DFT results

At the revPBE level, La4FeSb2S10 (Pbcm) shows a volume of 23 Å³ per atom. Measurements on La4FeSb2S10 (Pbcm) find a volume of 22.43 Å³/atom (293 K, diffraction).